Calculated properties

inverse perovskite Ba3PbO; mBEEF; volume: 33.4 A^3/atom; vs experiment: volume 32.54 Å³/atom (diffraction)
orthorhombic Sc2S3 (scandium(III) sulfide) (Fddd); hybrid DFT (HSE06); volume: 21.3 A^3/atom
monoclinic Pd4Te3SeI8 (Cm); rev-vdW-DF2; volume: 30.2 A^3/atom
monoclinic NbSe2 (niobium diselenide) (Cm); DFT (LDA); volume: 20.5 A^3/atom; vs experiment: NbSe2 (P-6m2): volume 21.56 Å³/atom (diffraction)
tetragonal MgSn4Te5 (I4/m); DFT (r2SCAN); volume: 31.3 A^3/atom
monoclinic Ni6Cu2SnPb11 (Pm); SevenNet-0 (machine-learned potential); volume: 22.3 A^3/atom
hexagonal VMo3N4 (P-6m2); DFT (r2SCAN); volume: 9.7 A^3/atom
triclinic La2CoNiO5 (P-1); MACE-MPA-0 (machine-learned potential); volume: 13.5 A^3/atom
trigonal Cu2TiF6 (P-31m); DFT (PBEsol); volume: 11.7 A^3/atom
cubic Fe6GaGe (Fm-3m); r2SCAN-L; volume: 12.0 A^3/atom
K3InBr4 (I4/mmm); hybrid DFT (HSE06); volume: 37.1 A^3/atom
UMo2O6 (C2/m); DFT (PBEsol); volume: 12.7 A^3/atom